Formula	Symmetry	Case	Theory	Remark	Result	experimental value
ScAl3C3	P6_3/mmc	-	r2SCAN with HSE06 band edges	-	p type limit above valence band -0.25 eV; n type limit below conduction band -0.94 eV	-
W3Mo	Fm-3m	(111) facet, outermost layer half a plane of Mo, subsurface W	r2SCAN	-	work function 4.07 eV	-
Ca5Se4S	Immm	(010) surface, ending in Ca5Se4S over Ca5Se4S, from the bulk band edges	HSE06	-	ionization potential 5.18 eV	-
Ba2Mn3Sb2O2	I4/mmm	(001) facet, outermost layer half a plane of Ba, subsurface Sb	r2SCAN	-	work function 1.34 eV	-
monocalcium gallate	P2_1/c	vacant calcium site, 4e site (-0.0, 0.21, 0.13)	r2SCAN with HSE06 band edges	-	zero phonon line (electron capture at charge -1) 2.83 eV; relaxation energy (electron capture at charge -1) 1.53 eV; mean phonon energy (electron capture at charge -1) 51 meV; lower bound on the Huang Rhys factor (electron capture at charge -1) 30.1; classical barrier to nonradiative capture (electron capture at charge -1) 0.28 eV; emission peak if radiative (electron capture at charge -1) 1.31 eV	-
2H-tungsten(IV) sulfide	P6_3/mmc	carbon incorporated on the sulfur sublattice, at the defect's most favorable μ limit	r2SCAN+rVV10 with HSE06 band edges	further charges may be stable	formation energy with Fermi level at valence band top (charge 0) 2.63 eV; formation energy with Fermi level at valence band top (charge -1) 3.29 eV; formation energy with Fermi level at valence band top (charge -2) 5.36 eV	-
NdNiAl4	Cmcm	(100) facet, outermost layer NdNiAl4, subsurface NdNiAl4	r2SCAN	-	surface energy 1.46 J/m²	-
YSc3O6	Ia-3	magnesium incorporated on the yttrium sublattice, at the defect's most favorable μ limit	r2SCAN with HSE06 band edges	-	formation energy with Fermi level in mid gap -0.18 eV	-
ScRhGe	Pnma	(001) facet, outermost layer Sc, subsurface Ge	r2SCAN	-	outer atoms move out from slab middle (Sc) -0.29 Å	-
tetragonal hafnium(IV) oxide	-	(100) facet, outermost layer half a plane of HfO2, subsurface HfO2	r2SCAN	-	outer atoms move out from slab middle (Hf) -0.31 Å	-
double perovskite Sr2NdTaO6	-	nitrogen incorporated on the oxygen sublattice, 4e site (0.37, 0.27, 0.56)	DD-RSH-CAM	4f levels left out	transition level above valence band (+3/+2) 2.15 eV; transition level below conduction band (+3/+2) 4.50 eV; transition level above valence band (0/-1) 3.12 eV; transition level below conduction band (0/-1) 3.52 eV	-
chalcopyrite silver aluminum ditelluride	-	tellurium self-interstitial, at the defect's most favorable μ limit	r2SCAN+rVV10 with HSE06 band edges	further charges may be stable	formation energy with Fermi level at valence band top (charge +2) 1.64 eV; formation energy with Fermi level at valence band top (charge +1) 1.70 eV; formation energy with Fermi level at valence band top (charge 0) 2.03 eV; formation energy with Fermi level at valence band top (charge -1) 3.91 eV; formation energy with Fermi level at valence band top (charge -2) 5.62 eV	-
Ce2Pd2Pb	P4/mbm	-	r2SCAN	-	volume 24.4 Å³ per atom	volume = 24.20 Å³/atom (diffraction)
CaSc4Pd5	P4/mmm	(101) facet, outermost layer half a plane of CaPd, subsurface ScPd	r2SCAN	-	outer atoms move out from slab middle (Ca) -0.10 Å; outer atoms move out from slab middle (Pd) -0.26 Å	-
CuAlxGa1−xS2 (x = 0.25)	I-42d	random substitutional alloy	HSE06	-	calculated band gap 2.34 eV	-
tausonite (strontium titanium trioxide)	-	oxygen self-interstitial, at the defect's most favorable μ limit	r2SCAN with HSE06 band edges	further charges may be stable; The perfect crystal gains by a distortion that a defect or a carrier set off in another calculation, so it is probably unstable at 0 K, and these numbers are for the undistorted form	formation energy with Fermi level in mid gap 2.72 eV	-
TaVO4	C2/m	(001) facet, outermost layer 2 O, subsurface VO, from the bulk band edges	HSE06	-	ionization potential 6.11 eV	-
Ba2AgSb	Fm-3m	germanium incorporated on the antimony sublattice	HSE06	-	transition level above valence band (0/-1) 0.00 eV; transition level below conduction band (0/-1) 0.48 eV	-
Ca2CuZn2P3	P6_3/mmc	vacant copper site	HSE06	-	transition level above valence band (0/-1) 0.02 eV; transition level below conduction band (0/-1) 0.87 eV	-
trirutile Al2TeO6	-	(110) facet, outermost layer 3 O, subsurface Al4Te2O6, from the bulk band edges	r2SCAN	-	electron affinity 5.38 eV	-
LiBaSb	P63/mmc	(10-10) surface, ending in half a plane of Ba over LiSb, from the bulk band edges	HSE06	-	electron affinity 1.75 eV	-
CdZnTe2	R3m	(11-20) surface, ending in CdZnTe2 over CdZnTe2	r2SCAN+rVV10	-	surface energy 0.36 J/m²	-
C3H4KN3OS3	P-1	(101) facet, outermost layer KH, subsurface 2 O, S, H and KC6H6N5S2	r2SCAN+rVV10	-	outer atoms move out from slab middle (H) -0.20 Å; outer atoms move out from slab middle (K) -0.23 Å	-
Sr4HfO6	R-3c	(10-11) facet, outermost layer O, subsurface 2 Sr, from the bulk band edges	r2SCAN	-	electron affinity -0.51 eV	-